Simulation summary

PBE+D3(BJ) gives 1T-SnS2 ((0001) in-plane biaxial strain of -0.5%) a lattice parameter along the a axis of 3.650 angstrom, a cell length c of 5.823 angstrom, a mass density of 4.520 g/cc, a nearest-neighbor distance averaged over all atoms of 2.578 angstrom, a shortest bond length from Sn to its first coordination sphere of 2.578 angstrom and a largest Sn–ligand distance in the first coordination shell of 2.578 angstrom. Measurements on unstrained SnS2 (CdI2 type, P-3m1) find a = 3.62, c = 5.85 Å. Measurements on unstrained SnS2 (berndtite, P-3m1) find a density of 4.5 g/cm³ (synthetic).

DFT (PBEsol) predicts that rock salt BaTe in Fm-3m has a lattice parameter along the a axis of 6.949 angstrom, a mass density of 5.244 g/cc and a nearest-neighbor distance averaged over all atoms of 3.474 angstrom. Experimentally, it has a = 6.99 Å (powder, X-ray diffraction) and a density of 5.13 g/cm³ (298 K).

DFT (PBEsol) predicts that AuIn2 in Fm-3m (at 1 GPa) has a lattice parameter along the a axis of 6.496 angstrom, a mass density of 10.34 g/cc, a nearest-neighbor distance averaged over all atoms of 2.813 angstrom, a shortest bond length from In to its first coordination sphere of 2.813 angstrom, a largest In–ligand distance in the first coordination shell of 2.813 angstrom and a ΔV/V of -1.255 %. When AuIn2 (CaF2 type, Fm-3m) at ambient pressure is measured, a = 6.51 Å. When AuIn2 (Fm-3m) at ambient pressure is measured, the density is 10.3 g/cm³.

DFT (PBEsol) predicts that B4 ZnO has a lattice parameter along the a axis of 3.231 angstrom, a cell length c of 5.216 angstrom, a mass density of 5.730 g/cc and a nearest-neighbor distance averaged over all atoms of 1.970 angstrom. When ZnO (P63mc) is measured, a = 3.249, c = 5.207 Å (wurtzite, 298 K, natural zincite) and the density is 5.66 g/cm³ (zincite, 293 K).

DFT (PBEsol) gives KLaS2 in R-3m ((0001) in-plane biaxial strain of +1.5%) a lattice parameter along the a axis of 4.305 angstrom, a cell length c of 21.43 angstrom, a mass density of 3.507 g/cc, a nearest-neighbor distance averaged over all atoms of 2.982 angstrom, a shortest bond length from K to its first coordination sphere of 3.248 angstrom and a largest K–ligand distance in the first coordination shell of 3.248 angstrom. Experimentally, unstrained KLaS2 (R-3m) has a = 4.265 Å (X-ray diffraction).

DFT (PBEsol) gives A15 Mo3Si in Pm-3n a lattice parameter along the a axis of 4.862 angstrom, a mass density of 9.131 g/cc and a nearest-neighbor distance averaged over all atoms of 2.503 angstrom. Measurements on it find a = 4.89 Å and a density of 8.97 g/cm³ (cubic, theoretical density).

DFT (PBEsol) predicts that rhombohedral LaAlO3 in R-3c has a lattice parameter along the a axis of 5.359 angstrom, a cell length c of 13.06 angstrom, a mass density of 6.560 g/cc, a nearest-neighbor distance averaged over all atoms of 2.018 angstrom, a shortest bond length from Al to its first coordination sphere of 1.902 angstrom and a largest Al–ligand distance in the first coordination shell of 1.902 angstrom. Experimentally, it has a = 3.792 Å (pseudocubic perovskite, single crystal, pseudocubic cell) and a density of 6.51 g/cm³ (pseudocubic perovskite, single crystal, 298 K).

DFT (PBEsol) gives alpha-BeSO4 a lattice parameter along the a axis of 4.534 angstrom, a cell length c of 6.923 angstrom, a mass density of 2.452 g/cc and a nearest-neighbor distance averaged over all atoms of 1.501 angstrom. In experiments on it, a = 4.493, c = 6.894 Å (tetragonal) and the density is 2.443 g/cm³ (tetragonal).

DFT (PBEsol) gives rhombohedral MoB2 ((0001) in-plane biaxial strain of +1.5%) a lattice parameter along the a axis of 3.045 angstrom, a cell length c of 20.65 angstrom, a mass density of 7.066 g/cc, a nearest-neighbor distance averaged over all atoms of 1.945 angstrom, a shortest bond length from Mo to its first coordination sphere of 2.209 angstrom and a largest Mo–ligand distance in the first coordination shell of 2.360 angstrom. Experimentally, MoB2 (R-3m) has a = 3.01 Å (synchrotron XRD at 0.3 GPa). Experimentally, unstrained MoB2 (rhomb, R-3m) has a density of 7.12 g/cm³.

DFT (PBEsol) predicts that zinc blende BeTe has a lattice parameter along the a axis of 5.612 angstrom, a mass density of 5.133 g/cc, a nearest-neighbor distance averaged over all atoms of 2.430 angstrom and an average distance from Be to its 4 nearest neighbors of 2.430 angstrom. Experiment gives BeTe (F-43m) a = 5.626 Å (sphalerite, 298 K) and a density of 5.09 g/cm³ (zincblende, calculated (X-ray) density).

DFT (r2SCAN) gives AlB2N2P in P3m1 ((0001) in-plane biaxial strain of -0.75%) a lattice parameter along the a axis of 2.965 angstrom, a cell length c of 7.438 angstrom, a mass density of 3.155 g/cc, a nearest-neighbor distance averaged over all atoms of 1.652 angstrom, a shortest bond length from N to its first coordination sphere of 1.525 angstrom and a largest N–ligand distance in the first coordination shell of 1.572 angstrom.

DFT (PBEsol) predicts that Al2BP3 in P3m1 ((0001) in-plane biaxial strain of -2.4%) has a lattice parameter along the a axis of 3.547 angstrom, a cell length c of 9.235 angstrom, a mass density of 2.602 g/cc, a nearest-neighbor distance averaged over all atoms of 2.147 angstrom, a shortest bond length from B to its first coordination sphere of 1.966 angstrom and a largest B–ligand distance in the first coordination shell of 2.135 angstrom.

DFT (PBEsol) predicts that chalcopyrite NaPN2 ((001) in-plane biaxial strain of +3%) has a lattice parameter along the a axis of 5.123 angstrom, a cell length c of 6.779 angstrom, a mass density of 3.060 g/cc, a nearest-neighbor distance averaged over all atoms of 1.861 angstrom, a shortest bond length from P to its first coordination sphere of 1.657 angstrom and a largest P–ligand distance in the first coordination shell of 1.657 angstrom. Experimentally, unstrained NaPN2 (I-42d) has a = 4.972, c = 6.976 Å (quoted from Landskron et al.).

DFT (PBEsol) gives ordered Mg0.5Zn0.5O in R-3m ((0001) in-plane biaxial strain of +4.5%) a lattice parameter along the a axis of 3.141 angstrom, a cell length c of 14.21 angstrom, a mass density of 4.990 g/cc, a nearest-neighbor distance averaged over all atoms of 2.160 angstrom, a shortest bond length from O to its first coordination sphere of 2.154 angstrom and a largest O–ligand distance in the first coordination shell of 2.178 angstrom.

DFT (PBEsol) predicts that Co2ZrSi2 in I4/mmm (5 GPa) has a lattice parameter along the a axis of 3.674 angstrom, a cell length c of 9.512 angstrom, a mass density of 6.859 g/cc, a nearest-neighbor distance averaged over all atoms of 2.333 angstrom, a shortest bond length from Co to its first coordination sphere of 2.205 angstrom and a largest Co–ligand distance in the first coordination shell of 2.205 angstrom.

DFT (PBEsol) gives Sc2InN3 in I4/mmm a lattice parameter along the a axis of 3.196 angstrom, a cell length c of 13.66 angstrom, a mass density of 5.872 g/cc, a nearest-neighbor distance averaged over all atoms of 2.213 angstrom, a shortest bond length from Sc to its first coordination sphere of 2.190 angstrom and a largest Sc–ligand distance in the first coordination shell of 2.297 angstrom.

DFT (PBEsol) gives alpha-Zr in P6_3/mmc a lattice parameter along the a axis of 3.182 angstrom, a cell length c of 5.125 angstrom, a mass density of 6.744 g/cc, a nearest-neighbor distance averaged over all atoms of 3.153 angstrom, a shortest bond length from Zr to its first coordination sphere of 3.153 angstrom and a largest Zr–ligand distance in the first coordination shell of 3.182 angstrom. As measured, it has a = 3.232, c = 5.147 Å (alpha, close-packed hexagonal) and a density of 6500 kg/m³ (343 K).

DFT (PBEsol) predicts that SrAg2Si2 in I4/mmm has a lattice parameter along the a axis of 4.342 angstrom, a cell length c of 10.38 angstrom, a mass density of 6.105 g/cc and a nearest-neighbor distance averaged over all atoms of 2.631 angstrom. When it is measured, a = 4.38, c = 10.48 Å and the density is 5.94 g/cm³ (ThCr2Si2 type, X-ray density, X-ray diffraction).

DFT (PBEsol) predicts that Nb2CSn MAX phase has a lattice parameter along the a axis of 3.232 angstrom, a cell length c of 13.75 angstrom, a mass density of 8.446 g/cc and a nearest-neighbor distance averaged over all atoms of 2.380 angstrom. Measurements on Nb2CSn (P63/mmc) find a = 3.239, c = 13.87 Å (211 MAX phase, hexagonal, powder, 300 K, synchrotron XRD) and a density of 8.4 g/cm³.

DFT (PBEsol) gives ZrTaC2 in P4/mmm a lattice parameter along the a axis of 3.216 angstrom, a cell length c of 4.534 angstrom, a mass density of 10.49 g/cc and a nearest-neighbor distance averaged over all atoms of 2.267 angstrom.

DFT (r2SCAN) gives HfSiC2 in R3m (uniaxial strain ∥ [0001]: +2%) a lattice parameter along the a axis of 3.284 angstrom, a cell length c of 17.01 angstrom, a mass density of 7.232 g/cc, a nearest-neighbor distance averaged over all atoms of 1.979 angstrom, a shortest bond length from Hf to its first coordination sphere of 2.102 angstrom and a largest Hf–ligand distance in the first coordination shell of 2.250 angstrom.

DFT (PBEsol) predicts that Al2PAs in P-4m2 (+3% biaxial strain in the (001) plane) has a lattice parameter along the a axis of 4.059 angstrom, a cell length c of 5.392 angstrom, a mass density of 2.988 g/cc, a nearest-neighbor distance averaged over all atoms of 2.423 angstrom, a shortest bond length from P to its first coordination sphere of 2.409 angstrom and a largest P–ligand distance in the first coordination shell of 2.409 angstrom.

DFT (PBEsol) gives rock salt YS in Fm-3m (0.5 GPa) a lattice parameter along the a axis of 5.449 angstrom, a mass density of 4.966 g/cc, a nearest-neighbor distance averaged over all atoms of 2.725 angstrom, a shortest bond length from S to its first coordination sphere of 2.725 angstrom, a largest S–ligand distance in the first coordination shell of 2.725 angstrom and a ΔV/V of -0.466 %. As measured, YS (NaCl type, Fm-3m) at ambient pressure has a = 5.466 Å. As measured, YS (cubic, Fm-3m) at ambient pressure has a density of 4.92 g/cm³.

DFT (PBEsol) predicts that Mg2Si in Fm-3m (+3% uniaxial strain along [111]) has a lattice parameter along the a axis of 6.367 angstrom, a mass density of 1.975 g/cc, a nearest-neighbor distance averaged over all atoms of 2.738 angstrom, a shortest bond length from Mg to its first coordination sphere of 2.738 angstrom, a largest Mg–ligand distance in the first coordination shell of 2.813 angstrom and an average lateral strain of -0.502 %. As measured, unstrained Mg2Si (CaF2 type, Fm-3m) has a = 6.4 Å. As measured, unstrained Mg2Si (Fm-3m) has a density of 1.94 g/cm³ (300 K).

DFT (PBEsol) predicts that TiW3 in P4/mmm has a lattice parameter along the a axis of 3.132 angstrom, a cell length c of 6.340 angstrom, a mass density of 16.01 g/cc and a nearest-neighbor distance averaged over all atoms of 2.718 angstrom.

DFT (PBEsol) gives SrMg2N2 in P-3m1 (uniaxial strain ∥ [11-20]: -0.8%) a lattice parameter along the a axis of 3.605 angstrom, a cell length c of 6.337 angstrom, a mass density of 3.844 g/cc, a nearest-neighbor distance averaged over all atoms of 2.263 angstrom, a shortest bond length from Mg to its first coordination sphere of 2.149 angstrom and a largest Mg–ligand distance in the first coordination shell of 2.242 angstrom. In experiments on unstrained SrMg2N2 (P-3m1), a = 3.622, c = 6.359 Å.

DFT (r2SCAN) gives cubic HgTe in F-43m (4 GPa) a lattice parameter along the a axis of 6.402 angstrom, a mass density of 8.307 g/cc, a nearest-neighbor distance averaged over all atoms of 2.772 angstrom, a shortest bond length from Hg to its first coordination sphere of 2.772 angstrom, a largest Hg–ligand distance in the first coordination shell of 2.772 angstrom and a ΔV/V of -7.800 %. In experiments on HgTe (F-43m) at ambient pressure, the density is 8.081 g/cm³ (single crystal, 290 K). In experiments on HgTe (coloradoite, cubic, F-43m) at ambient pressure, a = 6.46 Å.

DFT (PBEsol) gives SrAg5 in P6/mmm a lattice parameter along the a axis of 5.620 angstrom, a cell length c of 4.573 angstrom, a mass density of 8.323 g/cc and a nearest-neighbor distance averaged over all atoms of 2.877 angstrom. Experiment gives it a = 5.644, c = 4.631 Å (diffraction) and a density of 8.16 g/cm³ (hexagonal).

DFT (PBEsol) predicts that ZnTe in F-43m (2 GPa) has a lattice parameter along the a axis of 5.996 angstrom, a mass density of 5.946 g/cc, a nearest-neighbor distance averaged over all atoms of 2.596 angstrom, a shortest bond length from Te to its first coordination sphere of 2.596 angstrom, a largest Te–ligand distance in the first coordination shell of 2.596 angstrom and a ΔV/V of -3.352 %. In the lab, ZnTe (cubic, F-43m) at ambient pressure shows a density of 5.51 g/cm³ (298 K). In the lab, ZnTe (zincblende, F-43m) at ambient pressure shows a = 6.09 Å (300 K).

DFT (PBEsol) gives fluorite-type SrCl2 in Fm-3m (-1.5% uniaxial strain along [111]) a lattice parameter along the a axis of 6.894 angstrom, a mass density of 3.215 g/cc, a nearest-neighbor distance averaged over all atoms of 2.959 angstrom, a shortest bond length from Cl to its first coordination sphere of 2.959 angstrom, a largest Cl–ligand distance in the first coordination shell of 2.994 angstrom and an average lateral strain of 0.570 %. Measurements on unstrained SrCl2 (cubic, Fm-3m) find a = 6.994 Å and a density of 3.052 g/cm³ (298 K).

DFT (r2SCAN) predicts that YGa2 in P6/mmm (2 GPa) has a lattice parameter along the a axis of 4.147 angstrom, a cell length c of 4.095 angstrom, a mass density of 6.216 g/cc, a nearest-neighbor distance averaged over all atoms of 2.647 angstrom, a shortest bond length from Ga to its first coordination sphere of 2.395 angstrom and a largest Ga–ligand distance in the first coordination shell of 2.395 angstrom. Experiment gives YGa2 (P6/mmm) at ambient pressure a = 4.217, c = 4.111 Å (diffraction).

DFT (r2SCAN) predicts that Al3BN2P2 in P-4m2 has a lattice parameter along the a axis of 3.320 angstrom, a cell length c of 9.324 angstrom, a mass density of 2.936 g/cc, a nearest-neighbor distance averaged over all atoms of 1.956 angstrom, a shortest bond length from N to its first coordination sphere of 1.929 angstrom and a largest N–ligand distance in the first coordination shell of 1.945 angstrom.